Calculated properties

(10-11) Al3NiZr2 surface (R-3m, No. 166) by r2SCAN -> surface energy 1.9 J m⁻²
InYTe2 (R3m, No. 160) by r2SCAN+rVV10 -> bulk elastic modulus 33 GPa
β-YbLaS3 by r2SCAN+rVV10 -> bulk elastic modulus 76 GPa
(010) Zn2CdO3 surface (Cc, No. 9) by the study of adsorption in HSE06+D4 (starting from r2SCAN's structures) -> H2O adsorption energy (HSE06+D4) -1.35 eV, NH3 adsorption energy (HSE06+D4) -1.37 eV, HSE06+D4 adsorption energy difference (H2O minus NH3) 0.02 eV
BaDyCuTe3 (Cmcm) by r2SCAN+rVV10 (remark: 4f moments left out) -> magnetization M 0.0 μB/atom
SnInO2 (R-3m, No. 166) by r2SCAN+rVV10 -> magnetization M 0.0 μB/atom
(111) Ga4Ni4La3 surface (I-43m, No. 217) by r2SCAN -> surface energy 1.3 J m⁻²
WNb6Ta2 (P-1, No. 2) by r2SCAN -> E_f 0.0 eV per atom
(001) Ga3CuZr3 surface (C2/m, No. 12) by the study of adsorption in the RPA (on RPBE's orbitals and structures) -> RPA site-preference energy of CO (top minus best other site) 0.26 eV
β-Ga2O3 (C2/m) by G₀W₀@r2SCAN (with r2SCAN's spin-orbit coupling added) -> computed lowest direct G₀W₀ quasiparticle gap including SOC 4.94 eV, computed difference between the direct and fundamental band gaps (G0W0+SOC) 0.09 eV
CdMg2TeSe2 (P3m1, No. 156) by the study of doping limits (r2SCAN+rVV10, against HSE06's band edges) -> EF − EV at the p-type doping limit -0.55 eV, EC − EF at the n-type doping limit -0.05 eV
CaCl2-type PtO2 by HSE06 -> computed band gap Eg 2.1 eV [measured: PtO2 (P-3m1): band gap 1.8 eV (nanostructure, quoted from Jin et al.)]
Cd4Te2SeS (I-42m, No. 121) by HSE06+D3 -> computed minimum direct band gap 1.45 eV, computed SOC-corrected band gap 1.21 eV, density 5.72 g/cm3, E_compound − E_competing phases 26 meV/atom
half-Heusler SnAuY by r2SCAN -> E_f -1.0 eV per atom
(10-1) FeO surface (C2/c, No. 15) by r2SCAN+U -> ionization potential (IP) 4.2 eV
CaBi6V4O20 (P-1) by r2SCAN+U -> computed minimum direct band gap 3.22 eV
BiCuTe (C2/m), (100) surface by the study of adsorption in HSE06 (starting from r2SCAN+rVV10's structures) -> HSE06 adsorption energy of H 0.59 eV, HSE06 adsorption energy of Cl -0.32 eV, hydrogen adsorption energy minus chlorine adsorption energy with the HSE06 hybrid functional 0.91 eV
Ga3ScS6 (R3, No. 146) by HSE06 -> computed band gap Eg 2.0 eV
(210) RhHfSi surface (Pnma, No. 62) by r2SCAN -> work function φ 4.5 eV
V2Ni2SrO8 (I4_1cd, No. 110) by harmonic phonons (r2SCAN+U, with PBEsol+U's Born charges) -> minimum Γ-point optical phonon frequency using r2SCAN with a Hubbard U correction (imaginary modes negative) 53 cm^-1, ω_max(Γ) (r2SCAN+U, no LO-TO splitting) 934 cm^-1, wavenumber of the softest cell-doubling mode from r²SCAN+U (negative when imaginary) 49 cm^-1, lowest phonon frequency ω_min in r2SCAN+U (negative if imaginary, otherwise set to 0) 0 cm^-1, phonon ω_max (r2SCAN+U) 934 cm^-1, average vibrational frequency from r2SCAN with a Hubbard U correction 378 cm^-1
(211) L21 InAu2Yb surface by r2SCAN+rVV10 -> surface energy 1.2 J m⁻²
Ga24GeSi7C8N24 (Cm, No. 8) by r2SCANh -> atomic volume 11 A^3/atom
AlLaSr (P6_3/mmc, No. 194) by r2SCAN -> magnetization M 0.0 μB/atom
VTi2ScC3N (Amm2, No. 38) by r2SCAN -> G-modulus 194 GPa, elastic modulus (E) 464 GPa